| Formula | Symmetry | System | Functional | Average volume per atom [Å³ per atom] | experiment |
|---|---|---|---|---|---|
| Bi4Pd3Sm3 | I-43d | - | DFT (r2SCAN) | 25 | - |
| Ba2HfReO6 | P4/mmm | - | hybrid DFT (HSE06) | 14 | - |
| Ca2Mn3O8 | C2/m | - | r²SCAN+U | 12 | volume 11.53 Å³/atom (diffraction) |
| F7V2 | C2/c | - | r²SCAN+U | 14 | - |
| BNU2 | Cmcm | - | DFT (r2SCAN) | 15 | - |
| NaP4Ru4 | Cmmm | - | r²SCAN+rVV10 | 16 | - |
| CuGaPdPt | I-4m2 | - | DFT (r2SCAN) | 14 | - |
| nickel monoaluminide | P213 | - | DFT-PBE | 12 | NiAl (Pm-3m): volume 11.96 Å³/atom (diffraction) |
| Ta2CS2 | R-3m | - | HSE06+D3 | 15 | - |
| Hg2MnRb2S4 | C2/c | - | DFT (r2SCAN) | 27 | - |
| Cs3LiPb4 | Cmcm | - | DFT (r2SCAN) | 43 | - |
| Lu2Mn3RuSi4 | C2/m | - | DFT (r2SCAN) | 16 | - |
| KZnSb | P63/mmc | - | DFT-PBE | 32 | volume 31.24 Å³/atom (diffraction) |
| ClCuTe2 | P21 | - | r²SCAN+rVV10 | 28 | ClCuTe2 (P21/c): volume 27.39 Å³/atom (diffraction) |
| FeLi3O5Si | P1 | - | PBE+U | 8 | - |
| Br6MoRu | P42/m | - | r²SCAN+rVV10 | 28 | - |
| As3IrSi3 | Cm | - | DFT (r2SCAN) | 19 | - |
| CoNiSe4 | P21/c | - | DFT (r2SCAN) | 18 | - |
| CoLi2O4Tc | C2 | - | r²SCAN+U | 9 | - |
| GaIr4KP2Zn | P4/mmm | nonmagnetic calculation | DFT (r2SCAN) | 17 | - |
| Au2BaKSb2 | P-3m1 | - | r²SCAN+rVV10 | 31 | - |
| SbSeTeTl | P21/m | - | r²SCAN+rVV10 | 30 | - |
| LiMn8Ge3 | Immm | - | DFT (r2SCAN) | 13 | - |
| Bi2S11 | Pmn21 | nonmagnetic calculation | DFT (r2SCAN) | 36 | - |
| P2Ru2Sr | I4/mmm | - | DFT-PBE | 19 | - |
| ZnZr2 | I4/mmm | - | DFT-PBE | 21 | - |
| La2Cu2Br | R-3m | - | DFT-PBE | 26 | - |
| AsCuFeO5 | Pnma | - | DFT (r2SCAN) | 12 | - |
| Cs3Fe2O30W9 | Cm | - | r²SCAN+U | 15 | - |
| Ag2LaPt3 | P6/mmm | - | DFT (r2SCAN) | 19 | - |
| Mn2O3(OH) | Cc | - | r²SCAN+U | 9 | - |
| Br5CuTl3 | C2/c | - | DFT (r2SCAN) | 32 | - |